First-principles data

Within r2SCAN meta-GGA, CoNi₂Zn in Fm3̄m is found to have a mass density of 8.86 g/cm3, a decomposition energy ΔEd (compound minus competing phases) of 88 meV per atom, a cohesion energy of 3.93 eV per atom and a total density of states (TDOS) at EF of 0.68 per eV per atom.
FrNdCdPo₂Te in Cmcm was studied in r2SCAN+rVV10, where its shear modulus G equals 14 GPa and its Young's modulus equals 34 GPa.
HfZnP in P3m1 was studied in r2SCAN+rVV10, where its total magnetic moment per atom equals 0.00 Bohr magnetons per atom.
Within r2SCAN meta-GGA, the (101) surface of VFe2B4 in Immm is found to have a specific surface energy of 2.47 J/m².
vanadium trifluoride in R3̄c was studied in r2SCAN+U, where its atomic volume equals 12.5 Å³/atom. Experiment gives it a volume of 12.95 Å³/atom (diffraction).
YFeAlSi₂ in P3m1 was studied in r2SCAN meta-GGA, where its mass density equals 3.96 g/cm3, its decomposition energy ΔEd (compound minus competing phases) equals 213 meV per atom, its cohesion energy equals 4.67 eV per atom and its total density of states (TDOS) at EF equals 0.30 per eV per atom.
Ti₃N in P4₂/mnm was studied in r2SCAN meta-GGA, where its decomposition energy ΔEd (compound minus competing phases) equals 0 meV per atom and its total density of states (TDOS) at EF equals 0.22 per eV per atom.
Within r2SCAN+rVV10, SrGa₂BiAs in P2₁/m is found to have a mass density of 6.19 g/cm3, a decomposition energy ΔEd (compound minus competing phases) of 50 meV per atom, a cohesion energy of 3.30 eV per atom and a total density of states (TDOS) at EF of 0.01 per eV per atom.
Within r2SCAN meta-GGA, B₃O₃N in P6₃/m is found to have an atomic volume of 6.8 Å³/atom.
YBiCoO₆ in P4/nmm was studied in r2SCAN+U+rVV10, where its largest local moment equals 2.16 μ_B, its μ0M equals 0.16 T, its Fermi-level spin polarization magnitude equals 76 % and its E(lowest non-FM order) − E(FM) equals -26 meV per magnetic atom.
Within HSE06 hybrid DFT, AgAl3As2Se2 in P-4m2 is found to have a calculated electronic band gap of 2.07 eV.
Tc₂SBr₂Cl₄ (110) in C2/m was studied in r2SCAN+rVV10 (remark: perhaps lowered by a distortion), where its specific surface energy equals 0.37 J/m².
Within r2SCAN+rVV10, soddyite (U₂SiO₈·2H₂O) is found to have a shear modulus G of 31 GPa and a Young's modulus of 81 GPa.
CoSc₂ZrO₆ in I4/mmm was studied in r2SCAN+U, where its largest local moment equals 2.56 μ_B, its μ0M equals 0.00 T and its E(lowest non-FM order) − E(FM) equals -72 meV per magnetic atom.
Within r2SCAN+U, Ti2V2O7 in C2/m is found to have an atomic volume of 12.1 Å³/atom.
Within HSE06 under pressure (with r2SCAN's cells and pressures), CaCuAs in P4/nmm is found to have a change in the lowest direct HSE06 energy gap per unit volumetric strain of 1.89 eV.
MgCd₂As₂ (011̄2) in P3̄m1 was studied in r2SCAN+rVV10, where its specific surface energy equals 0.67 J/m².
Mn₅SiO₁₂ (110) in Cmmm was studied in r2SCAN+U, where its specific surface energy equals 1.45 J/m².
lithium scandium oxide in I4₁/amd was studied in r2SCAN meta-GGA, where its high-frequency dielectric constant ε∞ (r2SCAN) equals 3.94.
CaSnTa₂O₈ in C2/c (ISPIN = 1) was studied in r2SCAN+rVV10, where its mass density equals 7.44 g/cm3 and its cohesion energy equals 6.74 eV per atom.
Within r2SCAN+rVV10, ReBrCl₃ in Pbca is found to have a largest local moment of 1.63 μ_B and an E(lowest non-FM order) − E(FM) of -12 meV per magnetic atom.
iron disilicide in Pmmn was studied in r2SCAN meta-GGA, where its mass density equals 5.11 g/cm3, its cohesion energy equals 4.67 eV per atom and its total density of states (TDOS) at EF equals 0.32 per eV per atom. In experiments on FeSi2 (Cmce), the density is 4.74 g/cm³.
Mn₃MoO₆ in R3̄ was studied in r2SCAN meta-GGA, where its total magnetic moment per atom equals 0.00 Bohr magnetons per atom.
CsBaBi in Pnma was studied in r2SCAN+rVV10, where its ΔHf equals -0.93 eV per atom.